ZrVMnOs (space group F-43m, No. 216) | PBE | mean Fermi velocity: 3.722 10⁵ m/s
stannite Cu2ZnGeSe4 (space group I-42m), +3% biaxial strain in the (001) plane, other dimensions held | PBE+D3(BJ) | theoretical band gap: 0.00 eV [experiment: unstrained Cu2ZnGeSe4 (phase not stated): band gap 1.63 eV (direct)]
Nb | PBE | volume: 18.1 Å³/atom [experiment: volume 18.56 Å³/atom (diffraction)]
In2GaAsSb2 (space group P3m1) | PBE | lattice constant a: 4.492 Å | lattice constant c: 11.01 Å | density: 5.334 g/cm³ | mean distance to the nearest neighbour: 2.695 Å | shortest distance from Sb to its first shell of neighbours: 2.686 Å | longest distance from Sb to its first shell of neighbours: 2.880 Å